{"formula": "Pb2Hg3S4Se", "sg": "Imm2", "xc": "TPSS", "calculated energy gap [eV]": 0.81}
{"formula": "Na2AlH5", "sg": "P4/mmm", "case": "+1.2% biaxial strain parallel to (110)", "xc": "AM05", "direction-averaged hole mass mh (harmonic mean) [m0]": 0.930, "strain-induced change in total energy [meV/atom]": 0.557, "⟨σ∥⟩ (tension positive) [GPa]": 0.588}
{"formula": "NbCu2Al", "sg": "P63/mmc", "xc": "HSE06", "density of electronic states g(E) within roughly 0.2 eV on either side of the Fermi level [states/eV per atom]": 0.196}
{"formula": "Mn6BSi2", "sg": "P-62m", "case": "spins antiparallel between neighbouring (0001) planes", "xc": "r2SCAN", "magnetic moment [μB per atom]": 0.78}
{"formula": "ZrAuAl", "sg": "Pnma", "xc": "PET-MAD-S 1.6 (machine-learned potential)", "ΔEf [eV atom⁻¹]": -0.71}
{"formula": "MgSc3Se", "sg": "Cmmm", "xc": "MACE-MPA-0 (machine-learned potential)", "isotropic shear modulus μ (Hill approximation) [GPa]": 20.82, "aggregate Young's modulus Y (VRH) [GPa]": 55.90, "isotropic Poisson ratio (VRH)": 0.342, "longitudinal sound speed in the polycrystalline material [km/s]": 5.205, "isotropic aggregate VS [km/s]": 2.548, "Debye temperature from elastic wave velocities [K]": 292.7}
{"formula": "Fe3Co2Ni7", "sg": "C2", "case": "+2% biaxial strain parallel to (001)", "xc": "LDA", "density of electronic states g(E) within roughly 0.4 eV on either side of the Fermi level [states/eV per atom]": 1.009, "degree of spin polarisation around EF [%]": -43.86, "max. atomic spin moment ms [μB]": 2.683}
{"formula": "Li10Zn4O9", "sg": "P42/nmc", "case": "+1.5% biaxial strain in the (001) plane", "xc": "DD-RSH-CAM", "calculated lowest direct bandgap [eV]": 6.061}
{"formula": "beta-gallium(II) sulfide", "xc": "PBEsol+D3", "calculated lowest direct bandgap [eV]": 1.687, "measured": "smallest direct gap 2.92 eV (modulated reflectance at room temperature)"}
{"formula": "Ruddlesden-Popper Ba4Pb3O10", "xc": "SevenNet-0 (machine-learned potential)", "remark": "without LO-TO splitting", "ω_max(Γ) [cm⁻¹]": 499}
{"formula": "BaBi2O6", "sg": "C2/c", "xc": "SevenNet-0 (machine-learned potential)", "lowest ω_opt(Γ) (< 0 if imaginary) [cm⁻¹]": 41.79}
{"formula": "lead(II) telluride (PbTe)", "sg": "P63/mmc", "xc": "r²SCAN+rVV10", "cell volume per atom [Å³/atom]": 34.8, "measured": "PbTe (Fm-3m): volume 33.90 Å³/atom (diffraction)"}
{"formula": "C3H8ClNO4", "sg": "P21/c", "case": "at 2 GPa", "xc": "rVV10", "electron band mass [m0]": 1.56}
{"formula": "Sc4PAsBi2", "sg": "P2/m", "case": "-1% biaxial strain parallel to (010)", "xc": "MACE-MPA-0 (machine-learned potential)", "cell volume per atom [Å³/atom]": 22.8}
{"formula": "NiAg6Al", "sg": "P4/mmm", "xc": "r2SCAN", "cell volume per atom [Å³/atom]": 16.0}
{"formula": "Lu2SSe2", "sg": "C2/m", "case": "C2/m-ordered", "xc": "PBEsol", "remark": "doubtful: it relaxed to a cell whose proportions differ from the given one's by over 8%", "ΔEf [eV atom⁻¹]": -1.87}
{"formula": "LaPtCuIn2", "sg": "P4/nmm", "xc": "PBEsol", "remark": "doubtful", "density of electronic states g(E) within roughly 0.2 eV on either side of the Fermi level [states/eV per atom]": 0.665}
{"formula": "CrCu2", "sg": "I4/mmm", "xc": "r2SCAN", "remark": "not the ground state; doubtful", "density of electronic states g(E) within roughly 0.2 eV on either side of the Fermi level [states/eV per atom]": 0.793, "average Fermi velocity [10⁵ m/s]": 3.540, "isotropic shear modulus μ (Hill approximation) [GPa]": 53.27, "aggregate Young's modulus Y (VRH) [GPa]": 146.7, "single-crystal elastic constant C11 [GPa]": 381.2, "single-crystal elastic constant C12 [GPa]": 76.00}
{"formula": "Ge3SiC4", "sg": "P-6m2", "case": "-2% uniaxial strain parallel to [11-20]", "xc": "GFN1-xTB (tight binding)", "remark": "doubtful: it relaxed to a cell whose proportions differ from the given one's by over 8%", "electron band mass [m0]": 0.59}
{"formula": "WHf2SSe5", "sg": "Cm", "xc": "r²SCAN+D3(BJ)", "cell volume per atom [Å³/atom]": 22.7}
{"formula": "AuTlCl4", "sg": "C2/m", "case": "on the lattice of AuTlBr4", "xc": "HSE06", "calculated energy gap [eV]": 2.64}
{"formula": "thiourea (CH4N2S) phase VI", "sg": "Pnma", "case": "at 6 GPa", "xc": "HSE06+D3", "cell volume per atom [Å³/atom]": 8.4}
{"formula": "GeSb6S10", "sg": "R-3m", "case": "at 1.5 GPa", "xc": "B1WC", "calculated energy gap [eV]": 0.73}
{"formula": "V5AgC2", "sg": "Immm", "xc": "BEEF-vdW", "calculated energy gap [eV]": 0.00}